r2SCAN predicts that rutile niobium dioxide (#136) has a mean atomic volume of 11.8 Å^3/atom. As measured, NbO2 (I41/a) has a volume of 11.69 Å³/atom (diffraction).
MACE-MPA-0 (machine-learned potential) predicts that LaGaSe2 (Pmn21) has a bulk modulus B of 56 GPa.
PBEsol predicts that Sc$_2$NiPd (#123) (1 + 1 superlattice) has a mean atomic volume of 16.4 Å^3/atom.
MACE-MPA-0 (machine-learned potential) gives LiCu$_3$ (#139) an E$_f$ of -0.04 eV per atom.
r2SCAN gives TiGeO$_4$ (#4) (4 + 4 superlattice) (remark: doubtful) a directionally averaged hole effective mass (harmonic mean) of 3.555 m0.
rSCAN predicts that LiPdAu (#115) (2 + 2 superlattice) (remark: doubtful: it includes the strain energy of another functional's geometry) has an E$_f$ of -0.30 eV per atom.
r2SCAN predicts that HfZrC$_2$ (#194) has a mean atomic volume of 12.8 Å^3/atom.
vdW-DF2 gives MgYCuAs$_2$ (#156) a directionally averaged hole effective mass (harmonic mean) of 0.221 m0.
r2SCAN+SOC predicts that Mg$_2$TaPt$_3$ (#123) (remark: doubtful: it includes the strain energy of another functional's geometry) has an E$_f$ of -0.79 eV per atom.
TASK predicts that VSnO$_4$ (#113) (2 + 2 superlattice) (remark: doubtful) has an average electron effective mass of 4.30 m0.
PBEsol predicts that fluorite ceria has an E$_f$ of -3.50 eV per atom. Experimentally, CeO2 (Fm-3m) has a formation enthalpy of -1090 kJ/mol (cubic).
vdW-DF-cx predicts that Ba$_4$SbBiO (#107) (remark: doubtful: it includes the strain energy of another functional's geometry) has an E$_f$ of -1.71 eV per atom.
r2SCAN gives Y$_3$PTe$_2$ (#164) an E$_f$ of -1.71 eV per atom.
MS-B86bl gives Co2Ir2Rh (P4/m) (1 + 1 superlattice) a magnetic moment of 0.73 Bohr magnetons per atom.
HSE06 predicts that NpAlGa (#191) (2 + 2 superlattice) has a computed bandgap of 0.00 eV.
MACE-MPA-0 (machine-learned potential) predicts that Ti$_2$AgAu (#10) (2 + 2 superlattice) has a Voigt–Reuss–Hill shear modulus of 34.56 GPa, an E$_{VRH}$ of 94.56 GPa, a Poisson's ratio from the Hill-averaged bulk and shear moduli of 0.368, a longitudinal acoustic velocity (polycrystalline average) of 4.126 km/s, a S-wave velocity of the polycrystalline material of 1.885 km/s and a θ$_D$ from elastic constants of 245.6 K.